First-principles data

Within PBE+D3(BJ), InBSb2 (P3m1) (+1.6% biaxial strain in the (11-20) plane) is found to have a DOS near EF (about ±0.2 eV) of 0.271 states/eV per atom and an average Fermi velocity of 4.931 10⁵ m/s. ZrW2MoN4 (P3m1) (+1% uniaxial strain along [11-20]) was studied in r²SCAN, where its length of lattice vector a equals 2.895 Å, its length of lattice vector c equals 11.63 Å, its volumetric mass density equals 11.94 g/cm^3, its average distance from each atom to its closest neighbor equals 2.184 Å, its d_min(W–first shell) equals 2.163 Å and its longest W–neighbour distance in the first coordination sphere equals 2.213 Å. CuAu-ordered Ga2PAs (P-4m2) was studied in PBE+rVV10L, where its min. optical phonon freq. at Γ (imag. as negative) equals 85.11 cm-1. Within PET-MAD-S 1.6 (machine-learned potential), SrHg₂ (P6/mmm, #191) is found to have a Voigt–Reuss–Hill shear modulus of 14.97 GPa, a VRH Young's modulus of 38.88 GPa, a stiffness matrix element C11 of 72.89 GPa, a stiffness matrix element C12 of 39.48 GPa, a stiffness matrix element C13 of 17.02 GPa and a stiffness matrix element C33 of 32.81 GPa. Ge₂SnN₄ (P2₁/m, #11) was studied in PBE+rVV10L, where its electron band mass equals 0.16 m_e. black As (pressure: 2 GPa) was studied in PBE+D3(BJ), where its DOS near EF (about ±0.4 eV) equals 0.145 states/eV per atom. Within r²SCAN, an atomically thin sheet of W₂Te₃S (isotropic in-plane strain of -1.5%) (remark: doubtful) is found to have a valence band maximum below the vacuum level of 5.2 eV. BaLi₂S₂ (P3̄m1, #164) was studied in PBEsol, where its bulk elastic modulus equals 42 GPa. Co₅CdO₈ (F4̄3m, #216) was studied in r²SCAN, where its magnetization M equals 0.2 μ_B/atom. NbTi₃C₂Si₂ (Pmm2, #25) (+1% (010) biaxial strain) was studied in optB88-vdW, where its atomic volume equals 14 Å3/atom. Within PBE, MgLaScO₄ (I4mm, #107) (remark: doubtful: it includes the strain energy of another functional's geometry) is found to have a formation energy from the elements of -2.8 eV per atom. TiWCu₂ (P4/mmm, #123) was studied in PET-OMat-S (machine-learned potential), where its min. optical phonon freq. at Γ (imag. as negative) equals 118.2 cm-1. Within r2SCAN+rVV10, WO₂Cl₂ (Pmc2₁, #26) (-3% strain applied along the [100] axis) (remark: doubtful) is found to have an electron band mass of 0.69 m_e. CaF2-type CoSi₂ (-1.5% (111) biaxial strain) was studied in PBE, where its atomic volume equals 13 Å3/atom. In the lab, unstrained CoSi2 (Fm-3m) shows a volume of 12.87 Å³/atom (diffraction). ScInO3 (R32) (at 2 GPa) was studied in MACE-MPA-0 (machine-learned potential), where its atomic volume equals 12 Å3/atom. Na₂Li₂SSe (R3m, #160) was studied in PBE, where its min. optical phonon freq. at Γ (imag. as negative) equals 83.20 cm-1.